{"formula": "ZrTiO4", "sg": "P21, monoclinic", "xc": "DFT (PBEsol)", "volume [Å³ per atom]": 10.6}
{"formula": "1T-IrTe2", "xc": "optB88-vdW", "volume [Å³ per atom]": 26.2, "observed": "IrTe2 (C2): volume 23.77 Å³/atom (100 K, diffraction)"}
{"formula": "hexagonal Y2O3", "sg": "P-3m1, trigonal", "xc": "DFT (PBEsol)", "volume [Å³ per atom]": 13.2, "observed": "Y2O3 (Ia-3): volume 14.90 Å³/atom (295 K, diffraction)"}
{"formula": "MgZnTe2", "sg": "P3m1, trigonal", "xc": "DFT (PBE)", "volume [Å³ per atom]": 32.0}
{"formula": "SnCuO2", "sg": "P4mm", "xc": "PBE+D3(BJ)", "volume [Å³ per atom]": 15.6}
{"formula": "TiAl", "sg": "P-3m1, trigonal", "xc": "EAM (force field)", "remark": "doubtful: it relaxed to a cell whose proportions differ from the given one's by over 8%", "volume [Å³ per atom]": 17.0}
{"formula": "Ga4Sb2AsP", "sg": "P-42m, tetragonal", "xc": "PET-OMat-S (machine-learned potential)", "volume [Å³ per atom]": 26.1}
{"formula": "Heusler Ru2FeSi", "xc": "PET-OMat-S (machine-learned potential)", "volume [Å³ per atom]": 12.9}
{"formula": "InAl2GaAs3Sb", "sg": "Cm, monoclinic", "xc": "r2SCAN meta-GGA", "volume [Å³ per atom]": 25.7}
{"formula": "TaNbO4", "sg": "Pmmm, orthorhombic", "xc": "CHGNet 0.3.0 (machine-learned potential)", "volume [Å³ per atom]": 12.2}
{"formula": "MoSTe", "sg": "Cm, monoclinic", "xc": "PET-MAD-S 1.6+D3(BJ) (machine-learned potential)", "volume [Å³ per atom]": 21.8}
{"formula": "ScRu", "sg": "R-3m, rhombohedral", "xc": "DFT (PBE)", "volume [Å³ per atom]": 16.6, "observed": "ScRu (Pm-3m): volume 16.43 Å³/atom (diffraction)"}
{"formula": "NaH3SeO5", "sg": "Cc, monoclinic", "xc": "r2SCAN+D4", "volume [Å³ per atom]": 11.3}
{"formula": "ZrTiSi4", "sg": "Amm2, orthorhombic", "xc": "DFT (PBE)", "volume [Å³ per atom]": 15.6}
{"formula": "Ru2SnSeS2", "sg": "Pc", "xc": "PET-MAD-S 1.6 (machine-learned potential)", "volume [Å³ per atom]": 17.9}
{"formula": "CaMg4Y", "sg": "P-6m2", "xc": "PET-MAD-S 1.6 (machine-learned potential)", "volume [Å³ per atom]": 27.4}